DFT results

crystal, space group, case, functional, remark, result, measured
CdCl2-type nickelous chloride, R-3m, "nanosheet, 1 monolayer", PBE+D2, -, largest spin moment on one atom 1.471 μB, -
monoclinic MoZr3C4, C2/m, "Zr-site Sc (ScZr) (site 2 of 2), x_Sc = 8.33%", PBEsol, -, density of states within about 0.4 eV of the Fermi level 0.317 states/eV per atom, -
MgZnO2, P3m1, -, HSE06@PBE, -, calculated smallest direct gap 3.463 eV, "MgZnO2 (alloy, P63mc): band gap 4.5 eV (film)"
E-phase NiTiSi, -, "(010) surface, 3.6 Å thick layer", r²SCAN, -, work function 4.5 eV, -
trigonal SnSSe, P3m1, "nanosheet, thickness of 3 layers", PBE+D3, doubtful, electron affinity 5.3 eV, -
orthorhombic HfSiO4 (hafnium(IV) silicate), Cmmm, "(010) surface, 13.0 Å thick layer", HSE06@PBE, -, electron affinity 5.0 eV, -
AlInB2N4, Cm, -, r²SCAN, -, hole mass (harmonic mean over directions) 0.974 m_e, -
hexagonal CrMo3N4, P-6m2, "(11-20) surface, 5.6 Å thick layer", PBE, doubtful, density of states within about 0.2 eV of the Fermi level 0.637 states/eV per atom, -
WMoSe4, Pmmn, -, PBE+D3(BJ), -, energy of formation -0.6 eV per atom, -
VSn2S6, C2/m, "sheet, 1 layer", PBE, -, net moment 0.1 μB per atom, -
monoclinic ZrHfAl4C5, Cm, "C-site N (NC) (site 5 of 5), substitution level 1/15", PET-OMAD-S (machine-learned potential), -, substitution energy -2.1 eV, -
rhombohedral VNb2HfC4, R3m, "neutral vanadium vacancy (Vac(V)), 32-atom supercell, elemental reference states", MACE-MPA-0 (machine-learned potential), -, defect formation energy 5.1 eV, -
TaNbC2, R-3m, "(11-20) surface, 4.7 Å film", PBE, doubtful: it includes the strain energy of another functional's geometry, surface energy 3.3 J/m², -
In2Ga2AlP5, Cm, -, r²SCAN, doubtful, mean electron mass 0.13 electron masses, -
rhombohedral AlGaSb2, R3m, "(11-20) surface, 4.3 Å thick layer", revPBE+D3(BJ), -, electron affinity 3.4 eV, -
monoclinic InAl5P6, Cm, "(010) surface, 17.6 Å thick layer", PBE, doubtful: it includes the strain energy of another functional's geometry, surface energy 0.9 J/m², -
InGaAl2N4, P-42m, "neutral N interstitial, 32-atom cell", WC, -, net spin moment of the cell 1 μB; largest spin moment on one atom 0.186 μB, -
wurtzite AlP, P63mc, "(10-10) surface, 13.5 Å film", HSE06@PBE, -, calculated band gap 2.5 eV, bulk AlP (F-43m): band gap 2.49 eV
trigonal AlScYN3, P3m1, "(11-20) surface, 8.0 Å thick layer", HSE06, -, ionization potential 3.7 eV, -
Si3Ge2Sn, P3m1, "Al substituting for Si (next to 3 Si and 1 Sn), 1 in 12", r²SCAN, -, density of states within about 0.4 eV of the Fermi level 0.099 states/eV per atom, -
CrVBr5Cl, -, nanosheet, PBE, -, net moment 0.6 μB per atom, -
orthorhombic Ga2InP3, Imm2, "(010) surface, 11.8 Å thick layer", PET-OMAD-S (machine-learned potential), -, surface energy 0.8 J/m², -
monoclinic Ir2Co, C2/c, -, SevenNet-0 (machine-learned potential), -, energy of formation 0.0 eV per atom, -
Zn3S2Se, Imm2, -, HSE06@PBE, -, calculated smallest direct gap 2.837 eV, -
tetragonal NbTiO4, I-4m2, -, PBE, doubtful, density of states within about 0.4 eV of the Fermi level 0.511 states/eV per atom; spin polarisation near the Fermi level 53.59 %, -
argutite (germanium(IV) oxide), -, "(110) surface, 12.5 Å thick layer", revPBE+D3, doubtful: it includes the strain energy of another functional's geometry, surface energy 1.1 J/m², -
hexagonal close-packed strontium, -, -, PET-OMAD-S (machine-learned potential), -, volume 52 Å³ per atom, Sr (Fm-3m): volume 56.32 Å³/atom (diffraction)
cubic In4AsP3, P-43m, -, LDA, -, calculated band gap 0.3 eV, -
rhombohedral RhRu, R-3m, "(11-20) surface, 6.7 Å thick layer", PBE, -, density of states within about 0.2 eV of the Fermi level 1.591 states/eV per atom, -
rhombohedral AlGaP2, R3m, "P-site Te (TeP) (next to 3 Al and 1 Ga), +4.5% equibiaxial strain in (0001) ∥ cubic {111}, replacing 1 in every 14", PW91, doubtful: it includes the strain energy of another functional's geometry, substitution energy 1.3 eV, -
CaNiZnP2, I-4m2, "(100) surface, 5.8 Å film", r²SCAN, -, density of states within about 0.2 eV of the Fermi level 0.452 states/eV per atom, -
Al3AsSb2, P3m1, "Sn substituting for Sb (site 3 of 4), 1 in 12", r²SCAN, doubtful: it includes the strain energy of another functional's geometry, substitution energy 1.3 eV, -